DFT results

* titanium monoaluminide (space group P-3m1): PBEsol (remark: without LO-TO splitting) ω_max(Γ) 349 cm⁻¹
* B1 potassium iodide: PET-OMAD-S (machine-learned potential) (remark: without LO-TO splitting) ω_max(Γ) 93 cm⁻¹ [measured: KI (Fm-3m): highest zone-centre phonon = 101 cm⁻¹ (film, far-infrared transmission)]
* BeZnSe2 (space group R3m), biaxial ε∥ = +1.5%, (0001) plane: PBEsol (remark: without LO-TO splitting) ω_max(Γ) 511 cm⁻¹
* BaGaSnH (space group P3m1): PBEsol (remark: without LO-TO splitting) ω_max(Γ) 1170 cm⁻¹